Calculated properties

When BiLa2O2 (I4/mmm) is calculated with r2SCAN, the lattice constant a is 4.078 Å and the lattice constant c is 14.230 Å. Measurements on it find a = 4.084 Å (powder).
We ran PBE0-D3(BJ)//ωB97X-D3(BJ) on Ge2H4 → GeH2GeH + H (gas phase) (parent molecule: digermene) (remark: not checked against measurements) and found that its bond dissociation energy at 0 K is 2.71 eV.
When the Al adatom on Al/Ti-terminated L10 TiAl(110) (non-reconstructed surface) is calculated with PBEsol (remark: not checked against measurements), the effective formation energy (against the bulk, stoichiometric crystal at 300 °C) is 1.07 eV.
When a lone Cu adatom on an Zn-doped Cu(111) surface (1/4 of top-layer sites substituted) is calculated with transition-state theory on RPBE with r²SCAN+rVV10's prefactor (remark: not checked against measurements; the added element's arrangement is assumed), the rate per path of hopping in the easiest direction (25 °C) is 1.4e+09 s⁻¹, the rate per path of hopping in the easiest direction (100 °C) is 6e+09 s⁻¹, the rate per path of hopping in the easiest direction (250 °C) is 3.1e+10 s⁻¹ and the rate per path of hopping in the easiest direction (400 °C) is 7.9e+10 s⁻¹.
We ran r²SCAN-D4//ωB97X-D3(BJ) on the gas-phase dissociative electron attachment e⁻ + TaF3(NH2) → TaF3 + NH2⁻ (remark: not checked against measurements) and found that its thermochemical threshold energy at 0 K is 3.31 eV.
When interstitial H near the interface of Al2O3 on As-terminated In0.5Ga0.5As(001) (In0.5Ga0.5As side, 1.2 Å from interface 2, where Al2O3 meets the lower As-terminated (001) surface of In0.5Ga0.5As, binds to 1 As in charge state +1 and to 1 As in charge state -1) is calculated with r2SCAN (remark: one site in one model; shallow levels aren't counted), the stable charge across the gap of In0.5Ga0.5As is 1 e.
When the reaction ScCp2Cl(g) + 4 Al(CH3)3(g) → Al3Sc(s) + AlCl(g) + 22/5 CpH(g) + 49/5 H2(g) is calculated with ωB97M-V with measured sublimation enthalpies and rev-vdW-DF2's formation energy of the solid (remark: this method missed its lab check), the reaction enthalpy at 298 K is 9.37 eV.
When CH2CHCHCH* on Al-terminated θ-CuAl2(001) is calculated with RPBE//rev-vdW-DF2 (remark: the same calculation in rev-vdW-DF2 missed its lab check), the formation energy (against CH4(g) and H2(g)) is 4.66 eV.
When methanesulfonic acid adsorbed on SiOCH model surface of methylated a-SiO2 (2.8 Si-CH3/nm², 1.4 OH/nm²) (lateral cell area: 1.45 nm²) is calculated with rev-vdW-DF2//r²SCAN+rVV10 (remark: not checked against measurements; one patch of a glass that a learned potential made; the slab may have a lower form), the molecular adsorption energy (negative if bound) is -0.91 eV.
We ran transition-state theory on optB88-vdW//r²SCAN+rVV10 on the reaction Hf(NMe2)4 → C8H23HfN4* + H* (by C-H scission, on the surface's metal atoms; Hf(NMe2)4 = tetrakis(dimethylamido)hafnium) on (2×1)-O/Mo(110) with 1/2 ML of O at 3-fold sites (supercell area 1.12 nm², p_gas = 10 Pa) (remark: r2SCAN+rVV10 missed its lab check on sticking probabilities; a lower path may exist; crowded by its periodic images; other bonds change too; the adsorbed molecule has a nearly broken bond; with estimated vibrations) and found that its Arrhenius activation energy of the reaction from the adsorbed state (250 °C) is 0.82 eV and its log10 of the rate constant of the reaction from the adsorbed state in s⁻¹ (250 °C) is 4.7.
We ran scalar-relativistic MP2 on a single gas-phase pair of neutral Kr and Ta atoms (lowest-lying state found, measured from the free-atom dissociation limit) (remark: not checked against measurements; lacks spin-orbit coupling, which matters here) and found that its interaction energy (1.8 Å apart) is 9.101 eV, its interaction energy (2 Å apart) is 4.083 eV, its interaction energy (2.2 Å apart) is 1.849 eV, its interaction energy (2.4 Å apart) is 0.895 eV, its interaction energy (2.6 Å apart) is 0.476 eV and its interaction energy (2.8 Å apart) is 0.270 eV.
We ran r²SCAN+rVV10 on O2 adsorbed on 4H-SiC(0001), with one OH on each top Si atom (coverage 1.02 per nm², intact) (remark: not checked against measurements; an idealized termination) and found that its adsorption energy (negative if bound) is -0.13 eV.
When Si at the Hf position in m-hafnium oxide (μ_tot(q = -1) = 1 μB, μ_tot(q = -2) = 0 μB) is calculated with HSE06, the transition level above valence band (-1/-2) is 5.00 eV and the transition level below conduction band (-1/-2) is 0.72 eV.
We ran PBEsol on Cr at the Be position in wurtzite beryllium oxide (P63mc) (q = -1, 5 unpaired spins) and found that its distance from Cr to O (the nearest O) is 1.94 Å, its stretching force constant between Cr and O (the nearest O) is 12.0 eV/Å², its distance from Cr to O (the 2nd to 4th nearest O) is 1.99 Å and its stretching force constant between Cr and O (the 2nd to 4th nearest O) is 10.0 eV/Å².
We ran r2SCAN on an In atom (bonded to 5 O; 3.51 Å from the defect) at interstitial H (charge -1; as H on metal; nearest metals Zn at 1.7 Å, Zn at 1.8 Å, Ga at 3.3 Å, In at 3.5 Å and In at 3.6 Å) in a-InGaZnO4 at a low density of 5.24 g/cm³ (remark: not checked against measurements; a learned potential made the glass; usually not the lowest form at this charge; includes a lasting rearrangement of the glass; without the cell's charged background, about 0.2 eV higher per unit of positive charge; with the core hole its sign may differ) and found that its initial-state In 1s binding-energy shift (relative to its element's mean in the defect-free film) is -0.19 eV and its initial-state In 1s binding-energy shift (relative to the same atom without the defect) is 0.09 eV.
We ran LAK on r²SCAN geometries on an O atom (bonded to 1 Ga and 3 Zn; to 1 Ga and 2 Zn without the defect; 3.02 Å from the defect) at an O vacancy (charge 0; the missing O was bonded to 3 Ga; nearest metals Ga at 1.5 Å, Ga at 1.7 Å, Ga at 2.7 Å, Zn at 3.1 Å and Zn at 3.2 Å) in amorphous Ga-Zn-O with Ga:Zn = 1:1 (remark: such values missed their lab check; a learned potential made the glass) and found that its quadrupole coupling C_Q of ¹⁷O is -2.45 MHz.
When WCl5 adsorbed on amorphous Al2O3 with 7.2 OH per nm² (1.11 nm² cell, gas at 10 Pa) is calculated with transition-state theory on r²SCAN+rVV10 (remark: not checked against measurements; includes a surface proton's move; one patch of a glass that a learned potential made; the adsorbed molecule has a nearly broken bond; the slab has a lower form), the log10 of the equilibrium fractional coverage by the intact molecule, ignoring reactions (250 °C) is 0.0.
When a surface Ge atom (bonded to 2 Si and Ge, and to O of the adsorbate; 3.0 Å below the adsorbate-free surface's top heavy atom) beside reacted MoO2Cl2 (split into Cl2MoO (on Ge and H) and O (on Ge and Si)) on Si0.5Ge0.5(100) with all dimers as OH–Si–Ge–H, alternating in orientation along the row (adsorbed at a surface density of 0.82 × 10¹⁴ per cm²) is calculated with PBEsol ΔSCF on r²SCAN+rVV10 geometries (remark: its lab check passed, but had no case like this; one random arrangement of the alloy; a 3p hole stands in for the 3d one; other products may be lower), the core-level Ge 3d5/2 binding energy (from the vacuum level of the adsorbate-free surface, calibrated to one measured line) is 34.05 eV and the core-level Ge 3d5/2 binding-energy shift (relative to the substrate's own line) is 0.68 eV.
When the gas-phase dissociation AlMe2(NEt2) → AlMe(NEt2) + CH3 is calculated with r²SCAN-D4//ωB97X-D3(BJ) (remark: not checked against measurements), the bond dissociation energy at 0 K is 3.28 eV.
We ran r2SCAN on a Ga atom (bonded to 4 O; 3.35 Å from the defect) at an O vacancy holding one H (charge -1; as H on metal; the missing O was bonded to 3 In and 1 Ga; nearest metals Ga at 1.6 Å, In at 2.2 Å, In at 2.4 Å, In at 2.5 Å and Ga at 3.4 Å) in amorphous In-Ga-Zn oxide (In:Ga:Zn = 2:1:2) (remark: such values missed their lab check; a learned potential made the glass; it may ionize in a larger cell; metals trap two of the electrons, and in HSE06 such forms are almost never as stable as charge +1; includes a lasting rearrangement of the glass) and found that its quadrupole coupling C_Q of ⁷¹Ga is 21.1 MHz and its field-gradient asymmetry η is 0.78.
When the indium(101) surface (I4/mmm) (body-centred tetragonal structure, 16.3 Å slab, relaxed in the 1×1 cell, cut between atomic planes 2.72 Å apart, for the outermost In atom) is calculated with r2SCAN (remark: in r2SCAN the structure is unstable, or nearly so, even before it's strained), the outward displacement from the bulk site is 0.00 Å, the lateral displacement from the bulk site is 0.00 Å, the Bader charge is 0.04 e and the shortest In-In distance is 3.227 Å.
When the gas-phase reaction SiBr3N(CH3)2 → SiBr3NCH3 + CH3 is calculated with a collision-limit estimate on PBE0-D3(BJ) with Lindemann falloff (remark: not checked against measurements), the log10 of an upper bound on the rate constant in s⁻¹ (300 °C, in 100 Pa of N2) is -12.5.
When SiMe3(NEt2) adsorbed on TiN(111), with a full layer of O in the places of the next N, and H on one O in three (undissociated, 1.08 molecules/nm²) is calculated with r²SCAN+rVV10 (remark: not checked against measurements; an idealized termination), the adsorption energy (negative if bound) is -1.21 eV.
When the gas-phase ligand exchange IrCp(CO)2 + AlH3 → IrH(CO)2 + AlH2Cp is calculated with PW6B95-D3(BJ) on a saddle from the learned potential OrbMol-v2 (remark: not checked against measurements; DFT didn't confirm this saddle), the transition-state electronic energy relative to the separated reactants (singlet path, step 2 of 2) is -39.9 kJ/mol.